First-principles data

Task: estimate the PBEsol+DMFT result for CoCuSn (#107) (at 8 GPa).
Answer: max. long-lived d moment (PM state) 0.464 Bohr magnetons, maximum short-time (τ = 0) d-shell moment 1.392 Bohr magnetons and quasiparticle mass enhancement factor m*/m<sub>b</sub> 1.854

Q: What does hybrid DFT (HSE06) give for CoPt3Mn4 (C2/m) (remark: not the ground state; doubtful: it includes the strain energy of another functional's geometry)?
A: The heat of formation is -0.40 eV atom⁻¹.

Task: estimate the DFT (r2SCAN) result for RuCo4Ni (P3m1).
Answer: magnetic moment per atom 1.27 μB/atom

Task: estimate the PBEsol+DMFT result for InCuTiCl<sub>6</sub> (#149) (-1.5% biaxial strain in the (0001) plane).
Answer: max. long-lived d moment (PM state) 0.078 Bohr magnetons and maximum short-time (τ = 0) d-shell moment 1.264 Bohr magnetons

Q: What does DFT-PBEsol give for Ru<sub>2</sub>B<sub>3</sub> (#194)?
A: The density of states within about 0.2 eV of the Fermi energy is 0.189 states/eV per atom.

Q: What does DFT (r2SCAN) give for VMoSiGe3 (Cm)?
A: The heat of formation is -0.15 eV atom⁻¹.

Q: What does PET-MAD-S 1.6+D3(BJ) (machine-learned potential) give for Cs<sub>4</sub>MgCdPb<sub>2</sub> (#12)?
A: The volume per atom is 47.9 A^3/atom.

Q: What does DFT-PBEsol give for Sr<sub>4</sub>Hf<sub>4</sub>O<sub>11</sub> (#38)?
A: The strong optical absorption onset E<sub>onset</sub> at 10 μm⁻¹ is 2.727 eV, the spectral reflectance at 589 nm is 15.94 %, the RI at 589 nm is 2.288, the k at 589 nm is 0.275, the RI at 193 nm is 2.462 and the k at 193 nm is 1.198.

Q: What does DFT (r2SCAN) give for TiNb3Co7Cu (R3m) (-3% uniaxial strain along [11-20])?
A: The average strain perpendicular to the loading direction is 0.897 %.

Q: What does r²SCAN+D3(BJ)-ATM give for Zr<sub>3</sub>Se<sub>2</sub> (#139)?
A: The heat of formation is -1.24 eV atom⁻¹.

Task: estimate the r²SCAN+D4 result for Zn8AlGa (C2/m) (-1.5% biaxial strain in the (001) plane) (remark: doubtful).
Answer: energy relative to the unstrained structure 2.892 meV/atom

Q: What does DFT (r2SCAN) give for Sc3ZrRu4 (C2/m)?
A: The density is 7.926 g/cm^3, the average distance from each atom to its closest neighbor is 2.756 Å, the unit-cell parameter a is 9.070 Å, the unit cell dimension b is 6.421 Å, the c is 10.14 Å and the angle between the a and c axes of the conventional cell is 116.6 degrees.

Q: What does DFT-PBEsol give for Hf<sub>2</sub>RuPdP<sub>2</sub> (#40)?
A: The volume per atom is 17.3 A^3/atom.

Task: estimate the hybrid DFT (HSE06) result for NaYSSe (R3m) (+1.5% shear strain between [0001] and [1-100]).
Answer: strong optical absorption onset E<sub>onset</sub> at 10 μm⁻¹ 3.947 eV, spectral reflectance at 589 nm 16.36 %, RI at 589 nm 2.359, k at 589 nm 0.000, RI at 193 nm 2.594 and k at 193 nm 1.145

Q: What does r²SCAN+D3(BJ) give for C<sub>5</sub>H<sub>7</sub>N<sub>11</sub>O<sub>6</sub> (#2)?
A: The volume per atom is 9.7 A^3/atom.
In the lab, it shows a volume of 9.97 Å³/atom (150 K, diffraction).

Q: What does hybrid DFT (HSE06) give for Tl2Ni3Se4 (Fmmm)?
A: The volume per atom is 23.4 A^3/atom.